Simulation summary

## Al3SiCN3 (P3m1)
HSE results
calculated smallest valence-to-conduction band separation at the same k-point: 5.01 eV

## Sc2Ta2C3N (R-3m, #166)
r²SCAN results
cell volume per atom: 11.5 Å³ per atom

## Hg3TeO6 (Ia-3d, #230)
r2SCAN+rVV10 results
cell volume per atom: 15.3 Å³ per atom
lab value: volume 15.01 Å³/atom (diffraction)

## calcium orthostannate (Ca2SnO4) (Pbam, #55)
HSE results
net magnetization: 0.00 μB per atom

## trititanium pentoxide (Ti3O5) (Cmc21, #36)
r2SCAN+U results
theoretical density: 3.92 g/cm³
lab value: Ti3O5 (C2/m): density 4.24 g/cm³ (298 K)

## V2H (P42/mnm)
r2SCANh results
net magnetization: 0.10 μB per atom

## Al2SiO5 (Imm2)
r²SCAN results
cell volume per atom: 9.1 Å³ per atom
lab value: Al2SiO5 (P-1): volume 9.13 Å³/atom (diffraction)

## Sc2Nb2SnC3 (P63/mmc, #194)
GGA-PBEsol results
cell volume per atom: 14.0 Å³ per atom

## Y2ScCS2 (P63/mmc)
r²SCAN results
spin polarization of the current (negative for minority spin): -30 %
minimum plasma frequency over all directions: 2.12 eV
maximum plasma frequency over all directions: 2.53 eV
product of bulk resistivity and electron mean free path: 37.7 10⁻¹⁶ Ω m²
best-axis resistivity scaling figure of merit ρ_0 × λ: 32.5 10⁻¹⁶ Ω m²
resistivity–mean free path product along the least favorable axis: 55.6 10⁻¹⁶ Ω m²

## double perovskite Ba2ScSbO6, temperature: 300
HSE results
κ_ph at 300 K along the most thermally conductive direction, from the BTE at the HSE06 level: 8.31 W m-1 K-1
mean phonon thermal conductivity κ_ph at 300 K for isotopically pure material (Boltzmann transport, HSE06): 8.35 W m-1 K-1
4ph share of the total scattering rate of heat-carrying phonons at 300 K (HSE06 phonon BTE): 7.9 %
phonon mean free path at 50% cumulative lattice thermal conductivity at 300 K (BTE, HSE06): 54.5 nm
aa component of the lattice thermal conductivity tensor at 300 K (phonon Boltzmann equation, DFT-HSE06): 8.31 W m-1 K-1
BTE-calculated LTC along the b axis at 300 K using HSE06: 8.31 W m-1 K-1

## Mg2OsAg (Fm-3m, #225)
r2SCAN, intrinsic part, bands filled at 300 K results
unconventional spin Hall conductivity (r²SCAN, spin polarisation along the spin flow): 0 ħ/e S/cm
spin-Hall conductivity (SHC) at the r²SCAN level: 1181 ħ/e S/cm

## Ba2LaAg5Se6 (C2/m, #12)
AMSET without the carriers' screening of phonons (r2SCAN's bands fitted to HSE06's, with spin-orbit coupling) results
ratio of POP to total scattering rate for holes in the pristine crystal at T = 600 K: 98 %
AMSET p-type PF_best/PF_worst at 600 K and the optimal doping for the best axis: 5.0
(S²σ)_max for hole doping along the highest-PF axis (AMSET, T = 600 K): 3.8 μW/(cm K²)
electrical conductivity σ computed with AMSET for 10¹⁹ cm⁻³ hole doping at 600 K: 7 S/cm
AMSET-calculated mobility at 600 K for a hole concentration of 10¹⁹ cm⁻³: 4 cm²/(V s)

## Au2In4Bi (R-3m, #166)
r²SCAN results
spin polarization of the current (negative for minority spin): 0.00 %
minimum plasma frequency over all directions: 6.12 eV
maximum plasma frequency over all directions: 6.78 eV
product of bulk resistivity and electron mean free path: 13.2 10⁻¹⁶ Ω m²
best-axis resistivity scaling figure of merit ρ_0 × λ: 11.6 10⁻¹⁶ Ω m²
resistivity–mean free path product along the least favorable axis: 14.2 10⁻¹⁶ Ω m²

## Bi3S4Cl (P21/m, #11)
an optimally tuned hybrid with spin-orbit coupling results
calculated E_gap: 1.75 eV

## Cu6V2SeS7 (R3m, #160)
r2SCAN+rVV10 results
E_f: -0.68 eV/atom

## HfSnS3 (Pnma, #62)
r2SCAN+rVV10 results
cell volume per atom: 23.7 Å³ per atom
lab value: volume 23.42 Å³/atom (diffraction)

## silver bismuth telluride (AgBiTe2) (R3m, #160), temperature: 300, bands: hse06, doping: 20
Boltzmann transport with scattering in proportion to the density of states (r2SCAN's bands fitted to HSE06's, with spin-orbit coupling) results
thermoelectric power for 10²⁰ electrons/cm³ at 300 K assuming a relaxation time inversely proportional to the density of states: 0.0 μV/K
thermoelectric power for 10²⁰ holes/cm³ at 300 K in the DOS scattering model: -19 μV/K

## chalcopyrite zinc germanium arsenide (110)
r²SCAN results
surface energy γ: 0.71 J m-2

## RhTe2 (R-3m)
r²SCAN results
E_f: -0.39 eV/atom

## Ir2GeSiP2 (010) (Pm, #6)
r²SCAN results
surface energy γ: 1.68 J m-2

## InTi5N4 (P63/mmc)
r²SCAN results
cell volume per atom: 11.4 Å³ per atom

## CuAl3 (P4/mmm, #123)
GGA-PBEsol results
theoretical density: 4.09 g/cm³
decomposition energy (negative if stable): 39 meV per atom
N(E_F): 0.30 per eV per atom

## MgCd2ZnSb4 (P21)
r²SCAN results
bulk modulus: 46 GPa

## AgMgAuGeTe4 (I-4)
r²SCAN results
calculated smallest valence-to-conduction band separation at the same k-point: 0.29 eV